Computed values

Within PBEsol, trigonal ThCu<sub>2</sub>P<sub>2</sub> (thorium copper phosphide) [P-3m1] is found to have a volume of 17.5 Å³/atom. Experiment gives it a volume of 18.18 Å³/atom (diffraction).
As substituting for Si in La2PdSi3 [P6/mmm] (1 in 12) was studied in optB88-vdW, where its density of states within about 0.4 eV of the Fermi level equals 0.411 states/eV per atom.
Within r2SCAN, a neutral W vacancy (site 2 of 4) in W4MoS7Se3 [Cm] (30-atom cell) (remark: doubtful) is found to have a net spin moment of the cell of 0.000 μB.
Ca substituting for Sc (site 1 of 2) in cubic Sc2O3 [Ia-3] (1 in 16) was studied in SevenNet-0 (machine-learned potential), where its substitution energy equals 2.88 eV.
The (001) surface of Mn6Co5Ni [Immm] (12.0 Å film) was studied in HSE06, where its magnetic moment equals 2.61 μB/atom.
Within PBEsol, Al substituting for Ge in MnGeN2 [Pna21] (1 in 8) (remark: doubtful) is found to have a net spin moment of the cell of 0.046 μB and a largest spin moment on one atom of 3.563 μB.
tetragonal intermetallic Ir<sub>8</sub>Co [I4/mmm] was studied in LDA, where its calculated band gap equals 0.00 eV.
Neutral W on the Ru site (W<sub>Ru</sub>) (next to 8 Ru, 2 Ta and 2 W) in tetragonal intermetallic TaWRu<sub>6</sub> [P4/mmm] (supercell size: 32 atoms) was studied in PBEsol, where its density of states within about 0.4 eV of the Fermi level equals 0.997 states/eV per atom.
Sr substituting for La (7-fold site) in La4Ni3Pb4 [R3] (1 in 12) was studied in r2SCAN, where its lattice constant a equals 9.827 Å, its lattice constant c equals 10.48 Å, its mean distance from the doped site to its 7 nearest neighbours equals 3.266 Å and its change in volume per atom equals 0.165 %.
Within PET-OMat-S (machine-learned potential), a neutral Sr vacancy (site 3 of 3) in Sr5Bi3O [Fmmm] (36-atom cell, from the pure elements) is found to have a formation energy of 2.57 eV.
Within HSE06+D3(BJ), an ultrathin sheet of orthorhombic TaWS<sub>4</sub> (tantalum tungsten sulfide) [Pmmn] (1 ML) is found to have a density of states within about 0.2 eV of the Fermi level of 0.268 states/eV per atom.
Within r2SCAN+rVV10, monoclinic Pb<sub>2</sub>STe (0 0 1) [C2/m] (7.2-Å-thick slab) is found to have an electron affinity of 3.89 eV.
In substituting for Ru (In<sub>Ru</sub>) in hexagonal RuB (ruthenium boride) [P-6m2] (1/18 substitution) was studied in optB86b-vdW (remark: doubtful: it includes the strain energy of another functional's geometry), where its substitution energy equals 4.02 eV.
cubic CrMnCoSi (chromium manganese cobalt silicide) [F-43m] was studied in TASK, where its density of states within about 0.2 eV of the Fermi level equals 0.260 states/eV per atom, its mean Fermi velocity equals 5.168 10⁵ m/s, its spin polarisation near the Fermi level equals 99.70 % and its largest spin moment on one atom equals 3.581 μB.
Within PBEsol, the (001) surface of In2O3 [C2/m] (19.8 Å film) is found to have an ionization potential of 6.53 eV. When In2O3 (Ia-3) is measured, the ionisation energy is 8.15 eV.
orthorhombic SrCaZnAs<sub>2</sub> (strontium calcium zinc arsenide) [Cmc2<sub>1</sub>] was studied in r2SCAN, where its hole mass (harmonic mean over directions) equals 0.304 m_e.